Simulation summary

- RbKFe$_2$Se$_4$ (C2): r2SCAN enthalpy of formation -0.94 eV atom⁻¹
- CaBi$_2$Se$_2$S$_2$ (R$\bar{3}$m): r2SCAN enthalpy of formation -1.00 eV atom⁻¹
- YFeSi (P4/nmm): PBE enthalpy of formation -0.65 eV atom⁻¹
- W$_3$BeB (P4/nmm): PBE enthalpy of formation -0.16 eV atom⁻¹
- Sc$_5$Ga$_3$ (Cmcm): r2SCAN enthalpy of formation -0.49 eV atom⁻¹; vs experiment: Sc5Ga3 (P63/mcm): formation enthalpy -475 kJ/mol (give or take 0.021, by high-temperature direct synthesis calorimetry)
- Y$_2$Bi$_3$O$_6$I$_3$ (Fmm2): r2SCAN+D4 enthalpy of formation -1.96 eV atom⁻¹
- Li$_6$GeS (I4$_1$/amd): r2SCAN enthalpy of formation -0.70 eV atom⁻¹
- YF3 (P-3m1): HSE06 enthalpy of formation -4.29 eV atom⁻¹; vs experiment: YF3 (Pnma): formation enthalpy -1718.4 kJ/mol (298 K)
- chalcopyrite beryllium silicon nitride: HSE06 enthalpy of formation -1.31 eV atom⁻¹
- LiHfIrSn (F$\bar{4}$3m): r2SCAN enthalpy of formation -0.43 eV atom⁻¹
- lead(II) bromide (P$\bar{3}$m1): HSEsol enthalpy of formation -0.96 eV atom⁻¹; vs experiment: PbBr2 (orthorhombic, Pnma): formation enthalpy -278.7 kJ/mol (298 K)
- CsAs4O6Cl (R-3m): r2SCAN+rVV10 enthalpy of formation -1.42 eV atom⁻¹
- niobium monoxide (Pm$\bar{3}$m): PBE enthalpy of formation -2.02 eV atom⁻¹; vs experiment: formation enthalpy -405.8 kJ/mol, or -2.103 eV/atom (298 K)
- Cs2TcNCl5 (I4mm): r2SCAN+rVV10 enthalpy of formation -1.48 eV atom⁻¹
- Na$_2$GeS$_3$ (Cc): r2SCAN+rVV10 enthalpy of formation -0.95 eV atom⁻¹
- Hf$_4$ZrTi (P$\bar{6}$m2): r2SCAN enthalpy of formation 0.02 eV atom⁻¹